First-principles data

Calculations on Ca4PSbO (space group I4mm, #107) with DFT (PBEsol) (remark: doubtful) yield a direction-averaged optical dielectric constant of 8.678 and a long-wavelength refractive index n∞ averaged over polarisation directions of 2.946.

Calculations on ZnMg2S2Te (space group Cmc21, #36) with r2SCAN+D4 yield a direction-averaged optical dielectric constant of 4.881 and a long-wavelength refractive index n∞ averaged over polarisation directions of 2.209.

With r2SCAN meta-GGA, we obtain for LiI (space group P63/mmc, #194) a direction-averaged optical dielectric constant of 3.172, a long-wavelength refractive index n∞ averaged over polarisation directions of 1.781 and an extraordinary minus ordinary refractive index of 0.097. Measurements on LiI (Fm-3m) find an electronic permittivity of 3.8 and a refractive index of 1.955 (at 589.3 nm).

With r2SCAN meta-GGA, we obtain for ordered Ba0.75Ca0.25HN (space group I4mm, #107) a direction-averaged optical dielectric constant of 4.505 and a long-wavelength refractive index n∞ averaged over polarisation directions of 2.123.

With DFT (PBEsol), we obtain for Mg2CdTeSe2 (space group Cc) a direction-averaged optical dielectric constant of 5.884 and a long-wavelength refractive index n∞ averaged over polarisation directions of 2.426.

With DFT-LDA, we obtain for Zn3BeS4 (space group P-4m2, #115) a direction-averaged optical dielectric constant of 5.933, a long-wavelength refractive index n∞ averaged over polarisation directions of 2.436 and an extraordinary minus ordinary refractive index of 0.014.

Calculations on Ca3AsF3 (space group P21/m, #11) with GAM (remark: doubtful) yield a direction-averaged optical dielectric constant of 4.482 and a long-wavelength refractive index n∞ averaged over polarisation directions of 2.117.

With r2SCAN meta-GGA, we obtain for InBiO3 (space group R3c, #161) a direction-averaged optical dielectric constant of 5.329, a long-wavelength refractive index n∞ averaged over polarisation directions of 2.308 and an extraordinary minus ordinary refractive index of -0.079.

Calculations on Cs3H2F (space group P-3m1, #164) with PBEsol+D3(BJ) yield a direction-averaged optical dielectric constant of 2.883, a long-wavelength refractive index n∞ averaged over polarisation directions of 1.698 and an extraordinary minus ordinary refractive index of -0.001.

Calculations on SrSiP2 (space group I-42d) with DFT (PBEsol) (remark: doubtful) yield a direction-averaged optical dielectric constant of 10.19 and a long-wavelength refractive index n∞ averaged over polarisation directions of 3.193.

Calculations on ordered Si0.25Ge0.75O2 (space group P1, #1) with DFT (PBEsol) yield a direction-averaged optical dielectric constant of 2.646 and a long-wavelength refractive index n∞ averaged over polarisation directions of 1.627.

With SG4, we obtain for Ga2AlPAs2 (space group I-4m2, #119) (+3% uniaxial strain along [100], other dimensions held) (remark: doubtful) a direction-averaged optical dielectric constant of 11.83 and a long-wavelength refractive index n∞ averaged over polarisation directions of 3.440.

With DFT (PBEsol), we obtain for ordered Sn0.5Ge0.5O2 (space group I41md, #109) (remark: doubtful) a direction-averaged optical dielectric constant of 4.684 and a long-wavelength refractive index n∞ averaged over polarisation directions of 2.164.

With r2SCAN meta-GGA, we obtain for LaTlSe2 (space group R-3m) a direction-averaged optical dielectric constant of 6.904, a long-wavelength refractive index n∞ averaged over polarisation directions of 2.627 and an extraordinary minus ordinary refractive index of 0.022.

Calculations on MgCd4Se5 (space group I-4m2) with DFT (PBEsol) (remark: doubtful) yield a direction-averaged optical dielectric constant of 7.250 and a long-wavelength refractive index n∞ averaged over polarisation directions of 2.693.

Calculations on ZrLi2K2Se4 (space group C222, #21) with r2SCAN meta-GGA yield a direction-averaged optical dielectric constant of 3.839 and a long-wavelength refractive index n∞ averaged over polarisation directions of 1.959.